1. cubic AlCuHf2 [Fm-3m, #225]: DFT (PBEsol) mean Fermi velocity 2.927 10⁵ m/s, Drude plasma energy (mean over directions) 2.539 eV, resistivity times mean free path, ρλ (mean over directions) 28.95 10⁻¹⁶ Ω m²
2. antiperovskite Sc3AlC [Pm-3m]: DFT-LDA volume 17 Å³ per atom
3. tetragonal Hg2SeS [P-4m2, #115]: PET-OMAD-S (machine-learned potential) energy of mixing from HgS and HgSe in the F-43m structure 4.503 meV/atom
4. B1 sodium bromide, +2% uniaxial strain along [001], other dimensions held: r2SCAN+D3(BJ) energy relative to the unstrained cell 1.539 meV/atom, uniaxial stress, positive in tension 0.964 GPa
5. tetragonal Ni3Nb [I4/mmm, #139], on the lattice of NbGa3: WC density of states within about 0.2 eV of the Fermi level 0.657 states/eV per atom, mean Fermi velocity 3.090 10⁵ m/s, largest spin moment on one atom 0.000 μB
6. Ca2ZnAs2 [I4/mmm]: r2SCAN meta-GGA calculated band gap 0.5 eV
7. orthorhombic Al3PSb2 [Imm2, #44]: PET-OMAD-S (machine-learned potential) energy of formation -0.2 eV per atom
8. CaC2-type barium peroxide: SevenNet-0 (machine-learned potential) (remark: without LO-TO splitting) top optical phonon 864 cm⁻¹ [experiment: highest zone-centre phonon = 843 cm⁻¹ (powder, Raman)]
9. rhombohedral V2HfB6 [R-3m, #166]: PET-OMAD-S (machine-learned potential) bulk modulus 246 GPa
10. tetragonal Pb2CdS2Se [I4/mmm, #139]: DFT (PBEsol) volume 25 Å³ per atom
11. rock-salt quicklime [Fm-3m, #225], +1.2% biaxial strain in the (001) plane: DFT (PBE) hole mass (harmonic mean over directions) 0.870 m_e, energy relative to the unstrained cell 2.582 meV/atom, mean in-plane stress, positive in tension 2.497 GPa
12. hexagonal Al2Mo [P6/mmm, #191]: DFT (PBE) volume 15 Å³ per atom
13. rutile tin dioxide [P42/mnm, #136], at 3 GPa: DFT (PBE) mean electron mass 0.19 electron masses [experiment: SnO2 (P42/mnm) at ambient pressure: electron mass = 0.3 m_e (density-of-states)]
14. tetragonal Na2HI [P4/mmm, #123]: PET-OMAD-S (machine-learned potential) volume 27 Å³ per atom
15. wurtzite AlN [P63mc], +3% uniaxial strain along [11-20], other dimensions held: HSE06 hybrid DFT calculated smallest direct gap 5.175 eV [experiment: unstrained AlN (wurtzite, P63mc): band gap = 6.28 eV (300 K)]
16. L12 Ga3Sc [Pm-3m, #221], -2.25% biaxial strain in the (111) plane: r2SCAN meta-GGA resistivity times mean free path, ρλ (along c) 8.673 10⁻¹⁶ Ω m², energy relative to the unstrained cell 8.763 meV/atom, mean in-plane stress, positive in tension -3.710 GPa
17. tetragonal TaHfCN [P4/mmm, #123]: DFT (PBEsol) volume 11 Å³ per atom
18. rhombohedral LiAsCl6 [R-3, #148]: DFT (PBEsol) volume 22 Å³ per atom
19. defect chalcopyrite Al2HgS4: DFT (PBE) (remark: doubtful) hole mass (harmonic mean over directions) 2.435 m_e
20. AuIn2 [Fm-3m], +1.6% biaxial strain in the (001) plane: DFT (PBEsol) resistivity at 300 K 8 μΩ cm [experiment: unstrained AuIn2 (Fm-3m): resistivity = 6.3 μΩ cm (273 K)]
21. cubic Ir2Sr [Fd-3m, #227], +3% biaxial strain in the (001) plane, other dimensions held: DFT (PBEsol) density of states within about 0.2 eV of the Fermi level 1.112 states/eV per atom, Drude plasma energy (mean over directions) 3.231 eV, Drude plasma energy (in the basal plane) 3.129 eV, Drude plasma energy (along c) 3.425 eV, resistivity times mean free path, ρλ (mean over directions) 13.68 10⁻¹⁶ Ω m², resistivity times mean free path, ρλ (in the basal plane) 15.10 10⁻¹⁶ Ω m²
22. trigonal Mg2SrN2 [P-3m1, #164], +1.6% uniaxial strain along [11-20]: AM05 calculated smallest direct gap 1.795 eV
23. trigonal WZrN [P3m1, #156], on the lattice of ZrWC: DFT (PBEsol) resistivity at 300 K 24 μΩ cm
24. A15 Nb3Si [Pm-3n, #223]: DFT (PBEsol) energy of formation -0.4 eV per atom